- BaCu4N2 (P-1): DFT (r2SCAN) site magnetic moment (max.) 0.22 Bohr magnetons, Js 0.00 T, absolute spin polarisation at the Fermi level 0.00 %, E(lowest non-FM order) − E(FM) -57 meV per magnetic atom
- K3Na(SeS)(CO3) (P31m): DFT (r2SCAN) B0 22 GPa
- LaTi7O12 (Cc): r2SCAN+U E_form -3.17 eV/atom
- RhVS4 (P2_1/c): r2SCAN+rVV10 atomic volume 16.8 Å3/atom
- Mn2PtAl (Pm): DFT (r2SCAN) atomic volume 14.4 Å3/atom
- double perovskite Ca2NiWO6: r2SCAN+U net spin moment 0.00 μ_B/atom
- KVO3 (potassium metavanadate) (Pbcm): G0W0 with the Bethe-Salpeter equation (from r2SCAN) calculated optical gap E_opt from G_0W_0 plus the Bethe-Salpeter equation 3.46 eV, lowest direct excitonic transition energy from G₀W₀ and the Bethe–Salpeter equation 3.46 eV, calculated binding energy of the exciton associated with the optical gap 2.09 eV [observed: band gap 3.1 eV (powder, 295 K, diffuse reflectance)]
- NbMn3Ir5 (R3): DFT (r2SCAN) E_form -0.33 eV/atom
- PdAl2O4 (palladium aluminate) (C2/m): DFT (r2SCAN) atomic volume 10.3 Å3/atom
- ScCoAsTe (P3m1): DFT (r2SCAN) net spin moment 0.00 μ_B/atom
- Fe5PdSb4 (Cm), (10-1) surface: DFT (r2SCAN) E_surf 0.42 J m-2
- Sr3(BO3)2 (strontium orthoborate) (R-3c): derived from diffusion Monte Carlo on cohesion (with LDA's fixed nodes) and from the RPA on formation and cohesion (on r2SCAN's orbitals) RPA underestimation of the cohesive energy 0.27 eV/atom
- Be2PN3 (Cmc2_1): DFT (r2SCAN) net spin moment 0.00 μ_B/atom
- Zr6MnBi2 (P-62m): DFT (r2SCAN) calculated density 8.30 g/cc, energy above the lowest-energy combination of other phases -25 meV atom⁻¹, cohesive energy per atom 5.00 eV/atom, DOS at EF 0.55 per eV per atom
- Ca2RuH6 (Fm-3m): r2SCANh calculated E_gap 3.67 eV
- HfMn (C2/m): DFT (r2SCAN) E_form -0.09 eV/atom